DFT results

Task: estimate the r2SCAN result for Ga4PAs3 (space group P-43m, #215).
Answer: density 5.028 g/cm3, mean nearest-neighbour (NN) spacing 2.408 Å, a 5.610 Å and average Ga-site bond length (4 nearest neighbors) 2.430 Å

Q: What does GFN1-xTB (tight binding) give for beta-silicon carbide (+2.4% [001] uniaxial strain, lateral dimensions fixed) (remark: without LO-TO splitting)?
A: The highest optical phonon frequency at Γ is 663 cm⁻¹.
Measurements on unstrained SiC (3C (zinc blende), F-43m) find a highest zone-centre phonon of 797.5 cm⁻¹ (292 K, FTIR reflectance).

Task: estimate the HSE06@PBE result for SnWO5 (space group Pm, #6) (under uniaxial strain of +1.2% in the [001] direction).
Answer: computed band gap 2.1 eV

Task: estimate the SevenNet-l3i5 (machine-learned potential) result for SbGa2AlN4 (space group P-42m, #111).
Answer: lowest optical-branch frequency at the BZ center (negative for an imaginary mode) 126.0 cm⁻¹

Q: What does PBE+D3(BJ) give for AlB3N4 (space group Imm2, #44) (at a pressure of 4 GPa)?
A: The electron effective mass is 0.50 m0.

Task: estimate the GFN1-xTB (tight binding) result for W4S5Se3 (space group Cm, #8) (Cm ordering, 45% unlike pairs).
Answer: atomic volume 18 Å^3/atom

Task: estimate the PET-OMat-S (machine-learned potential) result for tantalum arsenide (space group I41md, #109) (ε_biax = +1.6% in the (001) plane, all other strains zero).
Answer: lowest optical-branch frequency at the BZ center (negative for an imaginary mode) 117.9 cm⁻¹

Q: What does PET-MAD-S 1.6 (machine-learned potential) give for SrAl4 (space group I4/mmm, #139) (ε_biax = +3% in the (110) plane, all other strains zero)?
A: The strain energy is 15.63 meV per atom and the average in-plane normal stress (+ tensile, − compressive) is 3.541 GPa.

Q: What does LDA give for beta-GaS (space group P63/mmc) (-1.5% biaxial strain in the (0001) plane)?
A: The strain energy is 4.573 meV per atom and the average in-plane normal stress (+ tensile, − compressive) is -2.418 GPa.

Task: estimate the HSE06 result for Ni3SO6 (space group R3) (spins ferromagnetic).
Answer: net magnetization 0.6 μB per atom

Task: estimate the PBEsol result for Ir6PtNi (space group P-6m2, #187).
Answer: atomic volume 14 Å^3/atom

Q: What does PBE give for rock-salt AgBr (space group Fm-3m)?
A: The computed smallest valence-to-conduction band gap at the same k-point is 2.599 eV.
Experimentally, AgBr (phase not stated) has a smallest direct gap of 4.44 eV (4.2 K, exciton peak plus binding energy, optical absorption).

Task: estimate the PBEsol result for Ba2TiZrO6 (space group P4/mmm) (on the lattice of Ba2HfZrO6).
Answer: computed band gap 2.1 eV
As measured, unstrained Ba2TiZrO6 (alloy, Pm-3m) has a band gap of 3.3 eV (diffuse reflectance).

Q: What does WC give for Ni2AsBr (space group P-6m2) (at 10 GPa)?
A: The DOS near EF (about ±0.2 eV) is 0.520 states/eV per atom and the mean magnitude of the group velocity on the Fermi surface is 4.116 10⁵ m/s.

Q: What does GLLB-SC give for zirconium nitride fluoride (space group F-43m, #216) (+1% [001] uniaxial strain, lateral dimensions fixed)?
A: The computed band gap is 5.8 eV.

Task: estimate the r2SCAN result for AgTlSe2 (space group I-4m2, #119) (in the unit cell of AgTlTe2).
Answer: DOS near EF (about ±0.2 eV) 0.603 states/eV per atom and mean magnitude of the group velocity on the Fermi surface 4.903 10⁵ m/s

Q: What does r2SCAN give for RuWCN (space group P-6m2, #187) (at a pressure of 9 GPa)?
A: The DOS near EF (about ±0.2 eV) is 0.619 states/eV per atom.

Q: What does r²SCANh give for Ta3VO10 (space group Pm, #6)?
A: The computed band gap is 2.5 eV.

Q: What does r2SCAN give for cesium magnesium fluoride (space group Pm-3m, #221) (under uniaxial strain of -3% in the [111] direction)?
A: The electron effective mass is 0.44 m0.

Q: What does PBE give for Ta2Co3Ga (space group P63/mmc)?
A: The computed band gap on the k-point mesh, which may exceed the true gap (0 if below 0.1 eV) is 0.00 eV.

Task: estimate the GFN1-xTB (tight binding) result for a sheet of MoS2.
Answer: mean in-plane stiffness (2D Young's modulus) 78.82 N/m

Task: estimate the PBEsol result for Al6AsSb5 (space group Pm).
Answer: electron effective mass 0.13 m0

Task: estimate the HSE06 result for Al3P2Sb (space group P3m1, #156).
Answer: computed smallest valence-to-conduction band gap at the same k-point 1.295 eV

Q: What does PBE give for Fe2PtPd (space group I4/mmm, #139)?
A: The atomic volume is 14 Å^3/atom.